First-principles data

1. RbGeBi [P6<sub>3</sub>mc, #186]: LDA V/N 34 Å3/atom
2. Ta2W3Ni [C2], at 8 GPa: EAM (force field) (remark: doubtful: it relaxed to a cell whose proportions differ from the given one's by over 8%) V/N 15 Å3/atom
3. Sn<sub>3</sub>SeTe<sub>2</sub> [Immm, #71]: AM05 V/N 30 Å3/atom
4. Fe<sub>5</sub>BGe<sub>2</sub> [I4/mcm, #140]: r²SCAN V/N 11 Å3/atom
5. CuNbO<sub>3</sub> [C2/m, #12], +1.5% axial strain in the [100] direction: SevenNet-0 (machine-learned potential) V/N 15 Å3/atom; vs experimental value: unstrained CuNbO3 (C2/m): volume 13.54 Å³/atom (diffraction)
6. pyrochlore Lu<sub>2</sub>Pt<sub>2</sub>O<sub>7</sub>, (111)-plane biaxial strain: -3.6%: GGA-PBEsol V/N 11 Å3/atom
7. Heusler Ni<sub>2</sub>CuSn, +3% axial strain in the [110] direction: optB88-vdW V/N 14 Å3/atom; vs experimental value: unstrained Ni2CuSn (Fm-3m): volume 13.05 Å³/atom (diffraction)
8. C<sub>4</sub>Cl<sub>3</sub>CoO<sub>4</sub>Ge [R3, #146], external pressure of 1 GPa: HSE06+D3(BJ) V/N 18 Å3/atom
9. Ca2ZnSn [Fm-3m]: WC V/N 25 Å3/atom
10. Y<sub>5</sub>AgSe<sub>8</sub> [I-4, #82]: HSE V/N 23 Å3/atom
11. Co3Pd [Pmmn]: EAM (force field) V/N 12 Å3/atom
12. Zr6AlGa2N3 [C2/m]: HSE V/N 16 Å3/atom